DFT results

Q: What does r2SCAN give for Ho4Rh7Ge6 (space group Im-3m)?
A: The ρ_calc is 10.48 g/cm³, the energy above the convex hull of competing phases is -51 meV atom⁻¹ and the total density of states (TDOS) at EF is 0.50 per eV per atom.

Q: What does r2SCAN give for Ca2LaFe2GaO8 (space group Pm)?
A: The ΔEf is -2.61 eV atom⁻¹.

In the lab, BaSiN2 (Cmce) shows a volume of 15.09 Å³/atom (150 K, diffraction).
Task: estimate the HSE06 result for BaSiN2 (space group Cmce).
Answer: volume 15.2 A^3/atom

Q: What does r2SCAN give for the (301) surface of Mn6RuRh (space group P4/mmm)?
A: The specific surface energy is 1.98 J/m2.

Q: What does r2SCAN give for BaLa2ZnO5 (space group I4/mcm)?
A: The ρ_calc is 6.74 g/cm³, the energy above the convex hull of competing phases is -18 meV atom⁻¹ and the cohesive energy is 5.91 eV atom⁻¹.

Q: What does r2SCAN give for AlTi2V2N3 (space group P63/mmc)?
A: The planar-surface αs is 41 %, the visible light transmission (VLT) at 10 nm film thickness is 17 %, the plasmonic quality factor −ε1/ε2 at 633 nm is 0.00, the R(633 nm) is 61 %, the average interband ε2 from 800 to 2500 nm is 34.6 and the spectrally averaged (700–1350 nm) volume-normalised absorption of a small nanosphere in water is 3.28 μm² per μm³.

Task: estimate the r2SCAN result for MgHgS2 (space group P-4m2).
Answer: calculated band gap 1.52 eV

Q: What does PBEsol+DMFT at 600 K with no U on the anions, paramagnetic, at long wavelengths give for CoSn(BO3)2 (space group R-3)?
A: The DMFT refractive index n in the long-wavelength limit is 1.927.

In experiments on SbSiTe3 (R-3), the band gap is 0.6 eV (powder, optical absorption edge).
Q: What does HSE06 give for SbSiTe3 (space group R-3)?
A: The calculated minimum direct band gap is 0.76 eV.

Q: What does HSE06 give for Ca3Ta2O8 (space group I4_1/a)?
A: The calculated band gap is 5.86 eV.

Task: estimate the r2SCAN result for MgTi4N5 (space group Immm).
Answer: bulk modulus B0 269 GPa

As measured, BeH2 (amorphous) has a density of 0.65 g/cm³ (298 K).
Task: estimate the r2SCAN result for α-BeH2 (space group Ibam).
Answer: ρ_calc 0.78 g/cm³, energy above the convex hull of competing phases -90 meV atom⁻¹ and cohesive energy 2.91 eV atom⁻¹

Q: What does r2SCAN give for ZrCu5(311) surface (space group F-43m)?
A: The specific surface energy is 1.86 J/m2.

Task: estimate the r2SCAN+U result for wolframite NiWO4(11-1) surface.
Answer: specific surface energy 0.92 J/m2

Q: What does r2SCAN give for BaRh6B4 (space group P6/mmm)?
A: The Ep,mid/Ep,max of the three principal plasma energies is 0.61, the planar-surface αs is 47 %, the visible light transmission (VLT) at 10 nm film thickness is 32 %, the plasmonic quality factor −ε1/ε2 at 633 nm is 0.11, the R(633 nm) is 54 % and the polarised reflectance contrast ΔR at 633 nm is 9 points.

When GaTe (C2/m) is measured, the volume is 29.94 Å³/atom (diffraction).
Q: What does HSE06 give for GaTe (space group P6_3/mmc)?
A: The volume is 33.2 A^3/atom.